Computed values

PET-MAD-S 1.6 (machine-learned potential) gives In4AlSb5 (space group #82) a mean atomic volume of 34 Å³/atom. r2SCAN gives SiGe5P8 (space group #9) an enthalpy of formation of 0.1 eV per atom. N12 predicts that Pb4CdSnTe6 (space group #164) has a mean atomic volume of 32 Å³/atom. PBEsol predicts that LiS (space group #2) (remark: without LO-TO splitting) has a highest Γ-point phonon frequency of 436 1/cm. r2SCAN predicts that KLaSSe (space group R3m) has a ρ of 3.900 g/cm³, a ⟨dNN⟩ of 3.044 angstrom, an a of 4.363 angstrom, a unit-cell edge length c of 22.40 angstrom and an average distance from the K site to its 6 nearest neighbors of 3.313 angstrom. r2SCAN gives PbMg4Te2Se3 (space group Cm) a softest optical mode frequency at q = 0 (negative if unstable) of 31.83 1/cm, an average high-frequency dielectric constant of 5.369 and a direction-averaged n(0) of 2.317. MACE-MPA-0 (machine-learned potential) predicts that CdLaYAl (space group #216) has a VRH shear modulus G of 26.40 GPa, a Young's modulus E in the Hill approximation of 67.56 GPa, an elastic constant C11 of 71.27 GPa, an elastic constant C12 of 40.89 GPa, an elastic constant C44 of 38.22 GPa and a Poisson's ratio (Voigt–Reuss–Hill average) of 0.279. PBEsol predicts that In5GaP4Sb2 (space group #21) (+0.5% uniaxial strain along [010]) (remark: without LO-TO splitting) has a highest Γ-point phonon frequency of 321 1/cm. rVV10 predicts that Al4Te3SeAt4 (space group #1) (at 1 GPa) (remark: without LO-TO splitting) has a highest Γ-point phonon frequency of 366 1/cm. GW (G0W0 from r2SCAN) predicts that cristobalite-type BAsO4 (space group I-4) (+1.2% biaxial strain in the (110) plane) has a computed minimum direct band gap of 8.494 eV. LDA gives SbTaO4 (space group Cmc21) a computed bandgap energy of 2.6 eV. Measurements on SbTaO4 (Pna21) find a band gap of 3.7 eV (powder, diffuse reflectance). rev-vdW-DF2 predicts that BaSrCuAs2 (space group #36) has a mean atomic volume of 28 Å³/atom. LDA predicts that LiBS2 (space group #122) has an enthalpy of formation of -0.9 eV per atom. HSE06 gives Y3Ni2Cu (space group P4/mmm) an enthalpy of formation of -0.3 eV per atom. PBEsol gives Zr4AlSiN2 (space group #187) a resistivity ρ at 300 K of 31 micro-ohm cm. PBEsol gives Mn3PtAs (space group #115) an a of 3.925 angstrom, a unit-cell edge length c of 5.706 angstrom, a ρ of 8.214 g/cm³ and a ⟨dNN⟩ of 2.413 angstrom. PET-OMAD-S (machine-learned potential) predicts that Ba2MgSe2Cl2 (space group #139) has an incompressibility of 36 GPa. r2SCAN+rVV10 predicts that PdSiS4 (space group #12) (remark: doubtful) has an average electron effective mass of 0.41 m_0. PET-OMat-S (machine-learned potential) gives Cs3AuF6 (space group P-1) (at 4 GPa) (remark: without LO-TO splitting) a highest Γ-point phonon frequency of 572 1/cm. MEAM (force field) predicts that wurtzite AlN (space group P63mc) (+3.38% shear strain between [0001] and [11-20]) has a strain energy of 2.543 meV atom⁻¹ and a tangential stress of 2.288 GPa. PBEsol gives CoNi2 (space group #139) (+0.5% biaxial strain in the (001) plane) a density of states within about 0.2 eV of the Fermi energy of 1.007 states/eV per atom, a Fermi-surface average of vF of 3.346 10⁵ m/s, a spin polarization near the Fermi level of -68.94 %, a largest local spin magnetic moment μ_spin of 1.731 μB, a strain energy of 0.574 meV atom⁻¹ and a mean in-plane stress σ∥ (positive = tensile) of 1.617 GPa. WC gives Zr2TiAu (space group #123) a softest optical mode frequency at q = 0 (negative if unstable) of 98.93 1/cm. r2SCAN+D3(BJ) gives YInS3 (space group #36) a directional harmonic mean hole mass ⟨1/mh*⟩⁻¹ of 0.647 m_0. PET-OMat-S (machine-learned potential) predicts that Pb2CGe (space group #115) has a softest optical mode frequency at q = 0 (negative if unstable) of 28.99 1/cm. PBEsol predicts that MgZnHfTiN4 (space group P2/m) (+2.4% biaxial strain in the (001) plane, other dimensions held) (remark: without LO-TO splitting) has a highest Γ-point phonon frequency of 653 1/cm. rev-vdW-DF2 gives Zr2TaRu6In3 (space group #65) a density of states within about 0.4 eV of the Fermi energy of 0.527 states/eV per atom. HISS gives Mo2Si3C5 (space group #160) a density of states within about 0.2 eV of the Fermi energy of 0.278 states/eV per atom. PBEsol gives VZrCN (space group #129) an enthalpy of formation of -1.1 eV per atom. rVV10 gives NiPtAl2 (space group #123) (+0.8% uniaxial strain along [001]) a softest optical mode frequency at q = 0 (negative if unstable) of 92.63 1/cm. PBEsol predicts that BaSrAl4O8 (space group #162) has a computed bandgap energy of 4.4 eV. PBEsol predicts that AuNi2In (space group #119) has an orientationally averaged ρλ figure of merit of 9.975 10⁻¹⁶ Ω m², a product of resistivity and electron mean free path in the ab plane of 12.85 10⁻¹⁶ Ω m², a ρ × λ parallel to the c axis of 6.894 10⁻¹⁶ Ω m² and a Poisson's ratio (Voigt–Reuss–Hill average) of 0.386. rVV10 predicts that Ca2PdAgP2 (space group #187) (on the lattice of Ca2PdCuP2) has a density of states within about 0.2 eV of the Fermi energy of 0.196 states/eV per atom.